SCAN predicts that NbVN$_{2}$ [No. 25] has a density of states within about 0.2 eV of the Fermi level of 0.110 states/eV per atom.

DFT-PBE predicts that CdSn2MgO4 [Imm2] has a formation energy of -1.39 eV/atom.

DFT-PBEsol predicts that lutetium orthotantalate [No. 115] (remark: without LO-TO splitting) has a highest zone-center phonon of 660 cm-1.

MACE-MPA-0+D3(BJ) (machine-learned potential) predicts that zirconium orthosilicate [No. 115] has a volume of 10.3 Å³/atom. As measured, ZrSiO4 (I41/amd) has a volume of 10.88 Å³/atom (diffraction).

DFT-PBEsol predicts that ferroelectric LN [No. 161] (uniaxial [0001] strain of +1.6%, laterally clamped) (remark: without LO-TO splitting) has a highest zone-center phonon of 870 cm-1. Measurements on unstrained LiNbO3 (R-3) find a highest zone-centre phonon of 738 cm⁻¹ (powder, Raman scattering).

DFT-PBE predicts that ZnSiN2 [R3m] (+1.6% biaxial strain in the (0001) plane, other dimensions held) has a lowest optical phonon at the zone centre (negative if imaginary) of 166.7 cm⁻¹.

PET-OMAD-S+D3(BJ) (machine-learned potential) gives BaSrZr$_{2}$O$_{6}$ [No. 225] a volume of 14.1 Å³/atom.

WC predicts that La$_{2}$CrO$_{6}$ [No. 121] ((001) biaxial strain, ε = -1.5%) has a computed smallest direct gap of 2.574 eV. In experiments on unstrained La2CrO6 (C2/c), the band gap is 2.39 eV (powder, diffuse reflectance absorption edge).

DFT-PBE predicts that a 2D slab of ordered Sn$_{0.5}$Ge$_{0.5}$Te$_{2}$ has a mean distance to the nearest neighbour of 2.866 Å, a height between the outermost atoms of 3.580 Å, a lattice constant a of 3.954 Å, a lattice constant b of 6.956 Å and a mean distance from the Te site to its 3 nearest neighbours of 2.898 Å.

HSE06@PBE predicts that h-boron nitride (-2% uniaxial strain parallel to [1$\bar{1}$00]) (remark: doubtful: the cell may not be fully relaxed) has a computed band gap of 4.86 eV. Measurements on unstrained BN (hexagonal, P63/mmc) find a band gap of 5.96 eV (indirect).

GLLB-SC gives RbLiTa$_{2}$O$_{6}$ [No. 155] (remark: doubtful) a hole mass (harmonic mean over directions) of 2.268 m_e.

EAM (force field) gives Ti$_{7}$Cu$_{3}$Al$_{4}$ [No. 99] ((001) biaxial strain, ε = -1%) a volume of 16.2 Å³/atom.

MACE-MPA-0 (machine-learned potential) predicts that Lu$_{4}$IrAuAg$_{2}$ [No. 166] (uniaxial [0001] strain of -3.6%, laterally clamped) has an energy relative to the unstrained cell of 13.96 meV/atom and a uniaxial stress, positive in tension of -6.126 GPa.

rSCAN gives elemental antimony [No. 221] a volume of 29.4 Å³/atom. In the lab, it shows a volume of 31.55 Å³/atom (diffraction).

MACE-MPA-0 (machine-learned potential) gives NbRu$_{3}$O$_{8}$ [No. 148] (-1.2% uniaxial strain parallel to [1$\bar{1}$00]) an energy relative to the unstrained cell of 0.915 meV/atom and a uniaxial stress, positive in tension of -2.380 GPa.

DFT-r2SCAN gives LaCrGe$_{3}$ [No. 194] ((11$\bar{2}$0) biaxial strain, ε = +3%) a computed band gap of 0.00 eV. In experiments on unstrained LaCrGe3 (hexagonal, P63/mmc), the band gap is 0 eV (metallic, no gap).

DFT-PBEsol predicts that In$_{3}$GaAl$_{2}$N$_{6}$ [No. 156] has a volume of 13.1 Å³/atom.

r2SCAN+D3(BJ) predicts that ordered SnS$_{0.6}$Se$_{1.4}$ [No. 156] ((0001) biaxial strain, ε = -3%) has a strain normal to the (0001) plane of 2.308 %.

DFT-PBEsol predicts that Pb$_{2}$ZrHfO$_{6}$ [No. 25] (biaxially strained by +2% in the (001) plane, cell otherwise fixed) has an electron effective mass of 0.34 m_e.

PBE+D3(BJ) predicts that CdHgBeTe$_{3}$ [No. 156] (+1.5% uniaxial strain parallel to [1$\bar{1}$00]) has an electron effective mass of 0.06 m_e.

MACE-MPA-0 (machine-learned potential) gives In$_{2}$AlGaTe$_{6}$ [No. 1] (remark: without LO-TO splitting) a highest zone-center phonon of 317 cm-1.

DFT-PBEsol gives L12 AuCu3 [Pm-3m] (remark: doubtful) a density of states at the Fermi level of 0.300 states/eV per atom and a mean Fermi velocity of 8.687 10⁵ m/s.

DFT-PBE gives TiMoSi2 [Pmc21] (+0.75% biaxial strain in the (100) plane) a volume of 14.6 Å³/atom.

DFT (LDA) gives Al$_{6}$SbAs$_{5}$ [No. 156] an elastic constant C13 of 37.64 GPa, an elastic constant C33 of 139.5 GPa and an elastic constant C44 of 33.49 GPa.

DFT-PBE predicts that HfW$_{3}$S$_{4}$O$_{4}$ [No. 65] has a volume of 15.2 Å³/atom.

MACE-MPA-0 (machine-learned potential) predicts that ordered GaP$_{0.2}$As$_{0.8}$ [No. 119] has a formation energy of -0.36 eV/atom.

PBE+U predicts that CuCr2O4 [Fd-3m] has a lattice constant a of 8.454 Å. Experiment gives CuCr2O4 (Fd-3m) a = 8.35 Å (spinel).

DFT-PBEsol gives Ge$_{7}$C$_{3}$ [No. 44] a volume of 15.8 Å³/atom.

rSCAN predicts that Ga$_{4}$N$_{3}$P [No. 44] has a computed band gap of 0.60 eV.

DFT (LDA) gives TaVN$_{2}$ [No. 123] (remark: doubtful) a density of states within about 0.2 eV of the Fermi level of 0.714 states/eV per atom.

PW91 gives Li$_{2}$TaAsO$_{6}$ [No. 146] ((0001) biaxial strain, ε = +2.4%) a hole mass (harmonic mean over directions) of 3.211 m_e.

r2SCAN+D3(BJ) predicts that BeBrCl [Ima2] has a lattice constant a of 5.358 Å, a lattice constant b of 5.408 Å, a lattice constant c of 10.03 Å, a density of 2.841 g/cm³, a mean distance to the nearest neighbour of 2.080 Å and a shortest distance from Cl to its first shell of neighbours of 2.025 Å.